At the PET-OMat-S (machine-learned potential) level, rhombohedral silver thioaluminate (AgAlS2) (R-3m) (biaxially strained by -1% in the (0001) plane) shows a volume per atom of 19.8 Å³/atom. Measurements on unstrained AgAlS2 (P3m1) find a volume of 18.14 Å³/atom (diffraction). According to GAM, Cd2HgZnSe4 (P-4m2) has a volume per atom of 30.1 Å³/atom. According to HSE06+D3(BJ), monoclinic sulfurous oxychloride (SOCl2) (P21/m) has a lowest optical-branch frequency at the BZ center (negative for an imaginary mode) of 35.58 1/cm. At the HSE06 level, ZrReSn2S8 (C2/m) shows an E_form of -0.63 eV/atom. At the r²SCAN level, Lu2HfO5 (C2/c) shows a unit-cell parameter a of 11.44 Å, a lattice constant b of 5.439 Å, a unit cell dimension c of 7.555 Å, a density of 9.319 g/cm³, a mean nearest-neighbor separation of 2.093 Å and a lattice angle β of the conventional cell of 112.6 degrees. At the TASK level, tetragonal AgInGeO4 (I-4) (remark: doubtful) shows a hole effective mass (harmonic mean over directions) of 4.001 mₑ. At the r²SCAN level, monoclinic Nb2Ta (C2/m) (under uniaxial strain of +0.5% in the [100] direction) shows a distance from Ta to its farthest first-shell neighbor of 2.879 Å. According to r²SCAN, tetragonal Cu2HgPbS4 (I-42m) (+2% (001) biaxial strain, out-of-plane dimension fixed) has a DOS within ~0.2 eV of E_F of 0.291 states/eV per atom, a strain-induced change in total energy of 7.382 meV per atom and a mean biaxial stress (tension positive) of 2.504 GPa. According to PBEsol, orthorhombic Hf3GeO8 (Pmmm) has a lowest optical-branch frequency at the BZ center (negative for an imaginary mode) of 55.12 1/cm. According to PBEsol, cubic copper (Cu) (Fm-3m) has a DOS within ~0.2 eV of E_F of 0.299 states/eV per atom, an average electron speed at the Fermi level of 10.85 10⁵ m/s, a ħω_p (directional average) of 9.073 eV and a ρ × λ (directional average) of 6.520 10⁻¹⁶ Ω m². In experiments on Cu (Fm-3m), the plasma energy is 8.8 eV (Drude fit to optical data). According to r²SCAN, trigonal ordered In0.25Al0.75Sb (P3m1) has a lowest optical-branch frequency at the BZ center (negative for an imaginary mode) of 34.63 1/cm, a lattice thermal conductivity (κ_xx + κ_yy + κ_zz)/3 at room temperature of 19.33 W/m-K, a phonon thermal conductivity κ_ph in the plane normal to c at room temperature of 23.14 W/m-K, a c-axis phonon thermal conductivity κ_ph at room temperature of 11.72 W/m-K and an isotopically pure lattice thermal conductivity κ_pure at room temperature, averaged over x, y and z of 19.73 W/m-K. According to PET-OMAD-S (machine-learned potential), cubic RbTaF3 (Pm-3m) (biaxially strained by -2.25% in the (001) plane) (remark: without LO-TO splitting) has a highest-frequency Γ mode without LO–TO splitting of 524 1/cm. According to PET-OMAD-S+D3(BJ) (machine-learned potential), trigonal MgCd3SeTe3 (P3m1) has a volume per atom of 31.3 Å³/atom. At the PBEsol level, TaRuC (P-62m) shows a bulk modulus B of 339 GPa. According to PET-MAD-S 1.6 (machine-learned potential), hexagonal SrMgAl4 (P6/mmm) (under uniaxial strain of +1% in the [11-20] direction) has a volume per atom of 22.4 Å³/atom. According to PBEsol+SOC, tetragonal VWRh6 (P4/mmm) has a calculated E_gap of 0.00 eV. According to HSE06, tetragonal YCuMnGe2 (I-4m2) (under uniaxial strain of +0.75% in the [110] direction) (remark: without LO-TO splitting) has a highest-frequency Γ mode without LO–TO splitting of 258 1/cm. According to HSE06, monoclinic Hg4SSe2Te (C2/m) has a calculated E_gap of 0.00 eV. At the TM level, tetragonal NbZn2Al3 (P4/mmm) (remark: doubtful: the cell isn't fully relaxed) shows a volume per atom of 15.6 Å³/atom. At the WC level, tetragonal LuCuIn3 (I4mm) shows an E_form of -0.13 eV/atom. According to PBEsol+SOC, orthorhombic ordered LaP0.75Sb0.25 (Cmmm) has a DOS within ~0.2 eV of E_F of 0.134 states/eV per atom. At the PBEsol+DMFT level, TaRh (P4/mmm) shows a highest long-lived on-site d-electron moment in the paramagnetic (PM) phase of 0.034 Bohr magnetons, an instantaneous d-shell moment (maximum over sites) of 1.252 Bohr magnetons and a quasi-particle mass in units of the bare band mass of 1.034. At the PBEsol level, monoclinic LaLuNb2O8 (Cm) (biaxially strained by +1% in the (001) plane) shows a strain-induced change in total energy of 1.904 meV per atom and a mean biaxial stress (tension positive) of 2.306 GPa. According to HSE06+D3(BJ), 1T-niobium(IV) telluride (P-3m1) has a volume per atom of 23.9 Å³/atom. When NbTe2 (C2/m) is measured, the volume is 26.20 Å³/atom (diffraction). According to HSE06, tetragonal Ba2LaNbO6 (I4/m) has a calculated E_gap of 4.60 eV. At the HSE06 level, SrSi2-type barium silicide (biaxially strained by -2.4% in the (001) plane) shows a calculated direct gap E_g,dir of 0.333 eV, a strain-induced change in total energy of 9.917 meV per atom and a mean biaxial stress (tension positive) of -2.644 GPa. Measurements on BaSi2 (Pnma) find a smallest direct gap of 1.39 eV (film, 500 nm, 295 K, direct absorption edge from photocurrent spectrum). According to HISS, B2 PdCu has a volume per atom of 13.5 Å³/atom. As measured, it has a volume of 13.34 Å³/atom (diffraction). At the rev-vdW-DF2 level, monoclinic NbPt2Se4Te2 (C2/m) shows a DOS within ~0.2 eV of E_F of 0.825 states/eV per atom. According to PET-OMAD-S (machine-learned potential), hexagonal ordered Si0.5Sn0.5 (P-6m2) (biaxially strained by +1% in the (0001) plane) has a volume per atom of 27.3 Å³/atom. At the r²SCAN level, tetragonal MnPt8 (I4/mmm) shows a unit-cell parameter a of 8.334 Å, a unit cell dimension c of 3.923 Å, a density of 19.70 g/cm³ and a mean nearest-neighbor separation of 2.738 Å. According to LDA, rhombohedral H6O2ICl (R3m) (biaxially strained by -3% in the (0001) plane) (remark: doubtful: it relaxed to a cell whose proportions differ from the given one's by over 8%; without LO-TO splitting) has a highest-frequency Γ mode without LO–TO splitting of 2874 1/cm. At the LDA level, SiGe5 (Imm2) shows a volume per atom of 21.4 Å³/atom.